DFT-r2SCAN gives tribarium silicate in No. 140 an axial thermal expansivity (1/a)(da/dT) at 300 K of 27.0 ppm/K, a coefficient of linear thermal expansion (CLTE) parallel to b at 300 K of 27.0 ppm/K and a lattice thermal expansion coefficient (1/c)(dc/dT) at 300 K of 0.0 ppm/K.
DFT-r2SCAN gives niobium gallium carbide MAX phase an axial thermal expansivity (1/a)(da/dT) at 300 K of 6.8 ppm/K, a coefficient of linear thermal expansion (CLTE) parallel to b at 300 K of 6.8 ppm/K and a lattice thermal expansion coefficient (1/c)(dc/dT) at 300 K of 7.1 ppm/K.
r2SCAN+rVV10 predicts that WMoSe4 in P-6m2 has an axial thermal expansivity (1/a)(da/dT) at 300 K of 6.7 ppm/K, a coefficient of linear thermal expansion (CLTE) parallel to b at 300 K of 6.7 ppm/K and a lattice thermal expansion coefficient (1/c)(dc/dT) at 300 K of 9.6 ppm/K.
DFT-r2SCAN gives Ta4AlC3 MAX phase an axial thermal expansivity (1/a)(da/dT) at 300 K of 5.1 ppm/K, a coefficient of linear thermal expansion (CLTE) parallel to b at 300 K of 5.1 ppm/K and a lattice thermal expansion coefficient (1/c)(dc/dT) at 300 K of 6.5 ppm/K. When it is measured, the linear thermal expansion coefficient is 8.2 10⁻⁶/K (413 MAX phase, polycrystal, dilatometry).
DFT-r2SCAN gives CuAu-ordered In0.5Ga0.5P an axial thermal expansivity (1/a)(da/dT) at 300 K of 5.5 ppm/K, a coefficient of linear thermal expansion (CLTE) parallel to b at 300 K of 5.5 ppm/K and a lattice thermal expansion coefficient (1/c)(dc/dT) at 300 K of 4.9 ppm/K.
DFT-r2SCAN gives InGaO3 in No. 148 an axial thermal expansivity (1/a)(da/dT) at 300 K of 6.3 ppm/K, a coefficient of linear thermal expansion (CLTE) parallel to b at 300 K of 6.3 ppm/K and a lattice thermal expansion coefficient (1/c)(dc/dT) at 300 K of 7.9 ppm/K.
DFT-r2SCAN gives τ4-FeAl3Si2 in No. 60 an axial thermal expansivity (1/a)(da/dT) at 300 K of 9.8 ppm/K, a coefficient of linear thermal expansion (CLTE) parallel to b at 300 K of 9.9 ppm/K and a lattice thermal expansion coefficient (1/c)(dc/dT) at 300 K of 11.6 ppm/K.
DFT-r2SCAN predicts that BaLaAlO4 in No. 19 has an axial thermal expansivity (1/a)(da/dT) at 300 K of 8.7 ppm/K, a coefficient of linear thermal expansion (CLTE) parallel to b at 300 K of 13.6 ppm/K and a lattice thermal expansion coefficient (1/c)(dc/dT) at 300 K of 9.8 ppm/K.
r2SCAN+rVV10 predicts that ordered Mg0.5Cd0.5Te in No. 160 has an axial thermal expansivity (1/a)(da/dT) at 300 K of 5.1 ppm/K, a coefficient of linear thermal expansion (CLTE) parallel to b at 300 K of 5.1 ppm/K and a lattice thermal expansion coefficient (1/c)(dc/dT) at 300 K of 4.4 ppm/K.
DFT-r2SCAN predicts that epsilon-Cu3Sn in No. 59 has an axial thermal expansivity (1/a)(da/dT) at 300 K of 15.7 ppm/K, a coefficient of linear thermal expansion (CLTE) parallel to b at 300 K of 25.0 ppm/K and a lattice thermal expansion coefficient (1/c)(dc/dT) at 300 K of 17.0 ppm/K. Experimentally, Cu3Sn (Pmmn) has a linear thermal expansion coefficient of 19 10⁻⁶/K (polycrystal, 293 K, push-rod dilatometry from -50 to 200 C) and a linear thermal expansion coefficient of 19 10⁻⁶/K (orthorhombic Cu3Ti type).
DFT-r2SCAN predicts that Cu2GeS3 in Imm2 has an axial thermal expansivity (1/a)(da/dT) at 300 K of 13.2 ppm/K, a coefficient of linear thermal expansion (CLTE) parallel to b at 300 K of 10.7 ppm/K and a lattice thermal expansion coefficient (1/c)(dc/dT) at 300 K of 11.2 ppm/K. Experimentally, Cu2GeS3 (diamond type) has a linear thermal expansion coefficient of 7.2 10⁻⁶/K. Experimentally, Cu2GeS3 (high-temperature, F-43m) has a linear thermal expansion coefficient of 7.2 10⁻⁶/K (300 K).
DFT-r2SCAN gives monoclinic Cu6Sn5 an axial thermal expansivity (1/a)(da/dT) at 300 K of 17.0 ppm/K, a coefficient of linear thermal expansion (CLTE) parallel to b at 300 K of 17.1 ppm/K and a lattice thermal expansion coefficient (1/c)(dc/dT) at 300 K of 21.0 ppm/K. Measurements on Cu6Sn5 (C2/c) find a linear thermal expansion coefficient of 16.3 10⁻⁶/K (polycrystal, 293 K, push-rod dilatometry from -50 to 200 C) and a linear thermal expansion coefficient of 16.3 10⁻⁶/K (η, monoclinic, 298 to 333 K).
DFT-r2SCAN predicts that BaTi6O13 in P-1 has an axial thermal expansivity (1/a)(da/dT) at 300 K of 10.4 ppm/K, a coefficient of linear thermal expansion (CLTE) parallel to b at 300 K of 7.4 ppm/K and a lattice thermal expansion coefficient (1/c)(dc/dT) at 300 K of 8.7 ppm/K.
DFT-r2SCAN gives sellaite (magnesium fluoride) an axial thermal expansivity (1/a)(da/dT) at 300 K of 8.0 ppm/K, a coefficient of linear thermal expansion (CLTE) parallel to b at 300 K of 8.0 ppm/K and a lattice thermal expansion coefficient (1/c)(dc/dT) at 300 K of 13.4 ppm/K. Experimentally, MgF2 (P42/mnm) has a linear thermal expansion coefficient of 9.4 10⁻⁶/K (rutile, in the basal plane, 298 K) and a linear thermal expansion coefficient of 13.7 10⁻⁶/K (along c, 283 K).
DFT-r2SCAN gives HfMoSi in No. 62 an axial thermal expansivity (1/a)(da/dT) at 300 K of 6.3 ppm/K, a coefficient of linear thermal expansion (CLTE) parallel to b at 300 K of 6.7 ppm/K and a lattice thermal expansion coefficient (1/c)(dc/dT) at 300 K of 5.4 ppm/K.
DFT-r2SCAN predicts that Sr4PtO6 in No. 167 has an axial thermal expansivity (1/a)(da/dT) at 300 K of 12.9 ppm/K, a coefficient of linear thermal expansion (CLTE) parallel to b at 300 K of 12.9 ppm/K and a lattice thermal expansion coefficient (1/c)(dc/dT) at 300 K of 9.8 ppm/K.
DFT-r2SCAN gives α-B in R-3m an axial thermal expansivity (1/a)(da/dT) at 300 K of 3.7 ppm/K, a coefficient of linear thermal expansion (CLTE) parallel to b at 300 K of 3.7 ppm/K and a lattice thermal expansion coefficient (1/c)(dc/dT) at 300 K of 3.2 ppm/K. Measurements on B (phase not stated) find a linear thermal expansion coefficient of 5 10⁻⁶/K (296 K, boron fibre, density 2.4 g/cm3). Measurements on B (β, R-3m) find a linear thermal expansion coefficient of 5 10⁻⁶/K (273 to 373 K).
DFT-r2SCAN predicts that BaMgGe in No. 129 has an axial thermal expansivity (1/a)(da/dT) at 300 K of 17.4 ppm/K, a coefficient of linear thermal expansion (CLTE) parallel to b at 300 K of 17.4 ppm/K and a lattice thermal expansion coefficient (1/c)(dc/dT) at 300 K of 14.3 ppm/K.
DFT-r2SCAN gives NaMgBO3 in No. 15 an axial thermal expansivity (1/a)(da/dT) at 300 K of 15.0 ppm/K, a coefficient of linear thermal expansion (CLTE) parallel to b at 300 K of 4.5 ppm/K and a lattice thermal expansion coefficient (1/c)(dc/dT) at 300 K of 18.5 ppm/K.
DFT-r2SCAN predicts that marcasite-type ruthenium diantimonide has an axial thermal expansivity (1/a)(da/dT) at 300 K of 6.8 ppm/K, a coefficient of linear thermal expansion (CLTE) parallel to b at 300 K of 6.7 ppm/K and a lattice thermal expansion coefficient (1/c)(dc/dT) at 300 K of 8.1 ppm/K.
DFT-r2SCAN gives CaGe(PO4)2 in No. 15 an axial thermal expansivity (1/a)(da/dT) at 300 K of 15.7 ppm/K, a coefficient of linear thermal expansion (CLTE) parallel to b at 300 K of 3.7 ppm/K and a lattice thermal expansion coefficient (1/c)(dc/dT) at 300 K of 10.5 ppm/K.
DFT-r2SCAN predicts that La2SiO5 in C2/c has an axial thermal expansivity (1/a)(da/dT) at 300 K of 0.2 ppm/K, a coefficient of linear thermal expansion (CLTE) parallel to b at 300 K of 12.8 ppm/K and a lattice thermal expansion coefficient (1/c)(dc/dT) at 300 K of 9.0 ppm/K.
DFT-r2SCAN predicts that Ti2GaN in No. 194 has an axial thermal expansivity (1/a)(da/dT) at 300 K of 8.6 ppm/K, a coefficient of linear thermal expansion (CLTE) parallel to b at 300 K of 8.6 ppm/K and a lattice thermal expansion coefficient (1/c)(dc/dT) at 300 K of 6.8 ppm/K.
DFT-r2SCAN predicts that columbite-type magnesium niobate has an axial thermal expansivity (1/a)(da/dT) at 300 K of 6.9 ppm/K, a coefficient of linear thermal expansion (CLTE) parallel to b at 300 K of 6.2 ppm/K and a lattice thermal expansion coefficient (1/c)(dc/dT) at 300 K of 5.8 ppm/K.
DFT-r2SCAN predicts that gamma-molybdenum monocarbide in No. 187 has an axial thermal expansivity (1/a)(da/dT) at 300 K of 4.2 ppm/K, a coefficient of linear thermal expansion (CLTE) parallel to b at 300 K of 4.2 ppm/K and a lattice thermal expansion coefficient (1/c)(dc/dT) at 300 K of 3.7 ppm/K. In the lab, MoC (hexagonal) shows a linear thermal expansion coefficient of 5.76 10⁻⁶/K.
DFT-r2SCAN predicts that CrB-type yttrium monosilicide has an axial thermal expansivity (1/a)(da/dT) at 300 K of 6.2 ppm/K, a coefficient of linear thermal expansion (CLTE) parallel to b at 300 K of 10.2 ppm/K and a lattice thermal expansion coefficient (1/c)(dc/dT) at 300 K of 12.2 ppm/K.
DFT-r2SCAN gives chalcopyrite copper indium diselenide in No. 122 an axial thermal expansivity (1/a)(da/dT) at 300 K of 8.4 ppm/K, a coefficient of linear thermal expansion (CLTE) parallel to b at 300 K of 8.4 ppm/K and a lattice thermal expansion coefficient (1/c)(dc/dT) at 300 K of 9.7 ppm/K. Experimentally, it has a linear thermal expansion coefficient of 9.15 10⁻⁶/K (in the basal plane, 300 K, powder X-ray diffraction) and a linear thermal expansion coefficient of 7.9 10⁻⁶/K (chalcopyrite, along c, 298 K).
DFT-r2SCAN gives GeTa2O6 in No. 9 an axial thermal expansivity (1/a)(da/dT) at 300 K of 4.6 ppm/K, a coefficient of linear thermal expansion (CLTE) parallel to b at 300 K of 1.4 ppm/K and a lattice thermal expansion coefficient (1/c)(dc/dT) at 300 K of 4.3 ppm/K.
DFT-r2SCAN predicts that Ca3Al3SbSi2O14 in No. 150 has an axial thermal expansivity (1/a)(da/dT) at 300 K of 8.3 ppm/K, a coefficient of linear thermal expansion (CLTE) parallel to b at 300 K of 8.3 ppm/K and a lattice thermal expansion coefficient (1/c)(dc/dT) at 300 K of 5.7 ppm/K.
r2SCAN+rVV10 predicts that antimonselite (antimony(III) selenide) has an axial thermal expansivity (1/a)(da/dT) at 300 K of 12.4 ppm/K, a coefficient of linear thermal expansion (CLTE) parallel to b at 300 K of 16.6 ppm/K and a lattice thermal expansion coefficient (1/c)(dc/dT) at 300 K of 17.1 ppm/K.
DFT-r2SCAN gives Al4TiO8 in C2/m an axial thermal expansivity (1/a)(da/dT) at 300 K of 2.3 ppm/K, a coefficient of linear thermal expansion (CLTE) parallel to b at 300 K of 6.6 ppm/K and a lattice thermal expansion coefficient (1/c)(dc/dT) at 300 K of 4.9 ppm/K.
DFT-r2SCAN gives Al6C3N2 in No. 166 an axial thermal expansivity (1/a)(da/dT) at 300 K of 4.2 ppm/K, a coefficient of linear thermal expansion (CLTE) parallel to b at 300 K of 4.2 ppm/K and a lattice thermal expansion coefficient (1/c)(dc/dT) at 300 K of 5.7 ppm/K.